Computed values

| compound | space group | case | method | remark | result | experiment |
|---|---|---|---|---|---|---|
| SrMgCu2Ga2 | P-3m1 | on the lattice of SrMgAu2Ga2 | DFT (PBEsol) | - | c-axis resistivity scaling figure of merit (ρ0λ) 44.97 10⁻¹⁶ Ω m² | - |
| TiN (titanium nitride) | - | +2.4% biaxial strain in the (111) plane, other dimensions held | DFT (PBEsol) | - | product of resistivity and electron mean free path in the ab plane 6.232 10⁻¹⁶ Ω m²; c-axis resistivity scaling figure of merit (ρ0λ) 5.944 10⁻¹⁶ Ω m²; strain energy 22.59 meV/atom; mean biaxial stress (tension positive) 15.46 GPa | - |
| Mn3FeCo2Ni2 | C222 | - | DFT (PBEsol) | doubtful | average distance between Fe and its 12 nearest neighbours 2.468 angstrom | - |
| PtB (platinum monoboride) | P-3m1 | - | hybrid DFT (HSE06) | doubtful: it includes the strain energy of another functional's geometry | ΔHf -0.28 eV/atom | - |
| Ga3BP3Sb | Amm2 | - | r²SCAN+D3(BJ) | - | mean atomic volume 19.5 Å^3/atom | - |
| K2HgSnSe4 | I-42m | -1.5% biaxial strain in the (001) plane | PET-MAD-S 1.6 (machine-learned potential) | - | strain energy 1.876 meV/atom; mean biaxial stress (tension positive) -0.729 GPa | - |
| BN (boron nitride) | F-43m | - | PBEsol+D3(BJ) | - | mean atomic volume 5.8 Å^3/atom | volume 5.91 Å³/atom (diffraction) |
| BaAg2SiS2Te2 | C2 | +2.4% biaxial strain in the (001) plane | DFT (r2SCAN) | - | strain energy 4.004 meV/atom; mean biaxial stress (tension positive) 0.942 GPa | - |
| In4Al2NSb2As3 | Pm | - | DFT (r2SCAN) | - | D_calc 5.277 g/cm³; average nearest-neighbor distance 2.442 angstrom; lattice parameter along the a axis 7.296 angstrom; b-axis length 4.176 angstrom; length of lattice vector c 10.28 angstrom; β (conventional cell) 90.14 deg | - |
| In2SbBi | I-42d | - | hybrid DFT (HSE06) | doubtful: it includes the strain energy of another functional's geometry | ΔHf -0.15 eV/atom | - |
| Ca3SeC3 | Cmmm | - | HISS | - | mean atomic volume 21.0 Å^3/atom | - |
| La3YO6 | P3m1 | - | DFT (r2SCAN) | - | ΔHf -3.70 eV/atom | - |
| Ta2NbC3 | P4/nmm | - | BEEF-vdW | - | average DOS within approximately ±0.4 eV of the Fermi level 0.319 states/eV per atom | - |
| MgZnPb2As4 | I-4 | - | PBEsol+D3(BJ) | without LO-TO splitting | maximum zone-center phonon frequency (no LO-TO splitting) 326 cm⁻¹ | - |
| Rb4Li4TeSe3 | I4mm | - | DFT (r2SCAN) | - | ΔHf -1.34 eV/atom | - |
| In4BiSb3 | P-43m | +0.8% uniaxial strain along [001] | vdW-DF2 | - | frequency of the lowest Γ-point optical mode (negative values denote imaginary frequencies) 29.29 cm⁻¹ | - |
| A15 niobium-germanium | - | +1.5% uniaxial strain along [001] | hybrid DFT (HSE06) | - | average DOS within approximately ±0.2 eV of the Fermi level 0.893 states/eV per atom | - |
| LaZn4In | Cmmm | on the lattice of LaCu4In | DFT (r2SCAN) | - | average nearest-neighbor distance 2.652 angstrom; average Zn-site bond length (first coordination sphere) 2.714 angstrom | - |
| GeSi3 | Pmn21 | - | DFT (PBEsol) | - | calculated E_gap 0.44 eV | - |
| MgCdHg2S4 | I-42m | - | TASK | - | orientationally averaged effective hole mass (harmonic average) 0.448 m₀ | - |
| BaZrCo2 | P4/mmm | - | HSE12s | doubtful | frequency of the lowest Γ-point optical mode (negative values denote imaginary frequencies) 65.95 cm⁻¹ | - |
| InGa2P3 | Cmc21 | -1.2% biaxial strain in the (100) plane | GFN1-xTB (tight binding) | - | strain energy 3.012 meV/atom; mean biaxial stress (tension positive) -1.724 GPa | - |
| SrLaNS | R3m | on the lattice of CaLaNS | mBJ | - | calculated E_gap 2.21 eV | - |
| Cd3ZnSeTe3 | Cm | - | hybrid DFT (HSE06) | - | calculated E_gap 1.29 eV | - |